Computed values

ordered W0.5Mo0.5S2 [C2/m, no. 12], ultrathin sheet, 2L by PBE+D3(BJ) => E_vac − E_VBM 5.34 eV
HfZrSe4 [I-4m2], (100) surface, 7.9 Å film by DFT (PBE) => E_vac − E_VBM 5.40 eV
SnPbS2, ultrathin sheet by DFT (PBEsol) (remark: doubtful) => E_vac − E_VBM 3.96 eV
AlGaNAs (11-20) [P3m1, no. 156], 7.0 Å thick film by DFT (PBE) => E_vac − E_VBM 4.87 eV
cadmium dichloride (CdCl2) [P-4m2, no. 115], ultrathin sheet, 3L by PBE+D3 => E_vac − E_VBM 7.82 eV
GaScO3 (100) [C2/m, no. 12], 6.3 Å thick film by DFT (PBE) => E_vac − E_VBM 6.62 eV
strontium hydride bromide (SrHBr) [P4/nmm, no. 129], (100) face, 12.5 Å thick film by PBE+D3 => E_vac − E_VBM 5.43 eV
zirconium(IV) oxide (ZrO2), (100) surface slab, thickness ≈ 8 Å, S substituted for the outermost O by MS2 => E_vac − E_VBM 6.81 eV
germanium(II) telluride (GeTe), (11-20) surface slab, thickness ≈ 8 Å, Pb substituted for the outermost Ge by rev-vdW-DF2 => E_vac − E_VBM 4.37 eV
GeBiSbTe4 [R3m], sheet, 1 layer by r2SCAN+rVV10 (remark: doubtful) => E_vac − E_VBM 4.90 eV
BiSbTe3 [P2/m, no. 10], ultrathin sheet, 2L by PBE+D3(BJ) => E_vac − E_VBM 4.78 eV
PtPdTeSeS2, ultrathin sheet by DFT (PBEsol) (remark: doubtful) => E_vac − E_VBM 5.01 eV
zinc-blende boron monophosphide (110) [F-43m, no. 216], 9.6 Å thick film by LAK => E_vac − E_VBM 5.90 eV
ZnCaF4 (010) [Cmmm, no. 65], 3.5 Å thick film by DFT (PBEsol) => E_vac − E_VBM 6.57 eV
TiWO5 [Pmn21], (100) surface, 9.4 Å film by DFT (PBE) => E_vac − E_VBM 6.21 eV
zinc-blende SnC [F-43m], (110) surface, 3.6 Å film, hydrogen-capped by HSE06+D3(BJ) => E_vac − E_VBM 5.53 eV
indium monoantimonide (InSb), (110) face, 6.9 Å thick film by DFT (PBE) => E_vac − E_VBM 4.53 eV [lab value: ionisation energy 4.77 eV (single crystal, (110) face, 300 K, p-type, 5e14 cm-3, photoelectric emission)]
ordered W0.5Mo0.5Se2, ultrathin sheet by DFT (PBEsol) => E_vac − E_VBM 5.25 eV
Pt3SSe5 [Cm, no. 8], ultrathin sheet, 2L by r2SCAN+rVV10 (remark: doubtful) => E_vac − E_VBM 5.01 eV
beta-trisilicon tetranitride (0001), 4.4 Å thick film by WC => E_vac − E_VBM 5.89 eV
arsenic (As) [Cmce, no. 64], ultrathin sheet, 1 ML by optB88-vdW => E_vac − E_VBM 4.75 eV
AlBN2, ultrathin sheet by HSE06 hybrid DFT => E_vac − E_VBM 6.11 eV
NaH [Fm-3m], (001) surface, 21.5 Å film by DFT (PBEsol) => E_vac − E_VBM 4.15 eV
t-hafnium(IV) oxide (100), 7.1 Å thick film by DFT (PBEsol) => E_vac − E_VBM 5.82 eV
In3As2Sb [P3m1], (11-20) surface, 8.8 Å film by DFT (PBE) => E_vac − E_VBM 4.64 eV
Cd4BeSe2Te3 (010) [Cm, no. 8], 4.3 Å thick film by HSE06@PBE => E_vac − E_VBM 6.11 eV
β-indium(II) selenide [P63/mmc, no. 194], ultrathin sheet, 3L by optB86b-vdW => E_vac − E_VBM 5.67 eV
In2CS (11-20) [P3m1, no. 156], 5.7 Å thick film by DFT (PBEsol) => E_vac − E_VBM 4.77 eV
ordered Mg0.5Zn0.5O (100) [Pmn21, no. 31], 8.2 Å thick film by HSE06@PBE => E_vac − E_VBM 7.21 eV
carborundum (SiC) [P-6m2, no. 187], ultrathin sheet, 1 ML by r2SCAN meta-GGA => E_vac − E_VBM 5.17 eV [lab value: SiC (cubic, F-43m): ionisation energy 7 eV (photoemission threshold)]
tungsten(IV) sulfide (WS2) [P63/mmc, no. 194], ultrathin sheet, 4L by PBE+D3(BJ) => E_vac − E_VBM 5.08 eV [lab value: WS2 (R3m): ionisation energy 5.74 eV (film, 1 layer)]
ordered Ga0.6Al0.4P0.8As0.2 (11-20) [R3m, no. 160], 5.9 Å thick film by r2SCAN+D3(BJ)-ATM => E_vac − E_VBM 5.71 eV